First-principles data

[r²SCAN+D3(BJ)] S1 Se2 [C2], ε_biax = +2.4% in the (010) plane: cell parameter along the c axis = 4.923 Å, D_calc = 3.937 g/cc, mean nearest-neighbour distance = 2.235 Å, shortest center-to-vertex distance in the Se coordination polyhedron = 2.235 Å, maximum distance from Se to its first-shell neighbors = 2.395 Å, strain perpendicular to the (010) plane = -2.973 %
[r²SCAN] Mg2AgInSe4 (magnesium silver indium selenide) [I-42m], ε_biax = +0.75% in the (100) plane: cell parameter along the c axis = 11.86 Å, D_calc = 4.469 g/cc, mean nearest-neighbour distance = 2.594 Å, shortest center-to-vertex distance in the Ag coordination polyhedron = 2.669 Å, maximum distance from Ag to its first-shell neighbors = 2.669 Å, strain perpendicular to the (100) plane = -1.065 %
[r²SCAN] chalcopyrite MgSiAs2 [I-42d], +1.6% biaxial strain in the (100) plane: cell parameter along the c axis = 10.87 Å, D_calc = 3.534 g/cc, mean nearest-neighbour distance = 2.434 Å, shortest center-to-vertex distance in the As coordination polyhedron = 2.368 Å, maximum distance from As to its first-shell neighbors = 2.630 Å, strain perpendicular to the (100) plane = -1.526 %; vs experiment: unstrained MgSiAs2 (I-42d): a = 5.908, c = 10.6 Å
[HSE] F2 I1 K1 [P6_3/mmc], ε_biax = +3% in the (10-10) plane: cell parameter along the c axis = 12.99 Å, D_calc = 3.067 g/cc, mean nearest-neighbour distance = 2.272 Å, shortest center-to-vertex distance in the K coordination polyhedron = 2.755 Å, maximum distance from K to its first-shell neighbors = 2.825 Å, strain perpendicular to the (10-10) plane = -2.605 %
[r²SCAN] Cu2 O4 Si1 [I-42d], ε_biax = +1.6% in the (001) plane (remark: doubtful: two programs disagree under PBEsol): cell parameter along the c axis = 6.131 Å
[r²SCAN] A-type lanthanum oxide, ε_biax = +1.6% in the (10-10) plane: cell parameter along the c axis = 6.218 Å, D_calc = 6.514 g/cc, mean nearest-neighbour distance = 2.422 Å, shortest center-to-vertex distance in the La coordination polyhedron = 2.364 Å, maximum distance from La to its first-shell neighbors = 2.786 Å, strain perpendicular to the (10-10) plane = -1.759 %; vs experiment: unstrained La2O3 (D5_2 type, P-3m1): a = 3.94, c = 6.14 Å; unstrained La2O3 (hexagonal, P-3m1): density 6.48 g/cm³ (X-ray cell dimensions)
[r²SCAN] O1 S1 Zn2 [I-42d], ε_biax = -3.6% in the (100) plane: cell parameter along the c axis = 9.565 Å, D_calc = 4.992 g/cc, mean nearest-neighbour distance = 2.063 Å, shortest center-to-vertex distance in the S coordination polyhedron = 2.297 Å, maximum distance from S to its first-shell neighbors = 2.308 Å, strain perpendicular to the (100) plane = 4.818 %
[r²SCAN] infinite-layer CaCuO2, ε_biax = +3% in the (100) plane: cell parameter along the c axis = 3.259 Å, D_calc = 4.642 g/cc, mean nearest-neighbour distance = 2.059 Å, shortest center-to-vertex distance in the Cu coordination polyhedron = 1.885 Å, maximum distance from Cu to its first-shell neighbors = 1.974 Å, strain perpendicular to the (100) plane = -1.645 %; vs experiment: unstrained CaCuO2 (tetragonal, P4/mmm): a = 3.85, c = 3.16 Å